C4H10ClNO (P-1): theory against experiment

Volume. Experiment gives 9.23 Å³/atom (diffraction). Calculations give 8.74 Å³/atom with r²SCAN+rVV10.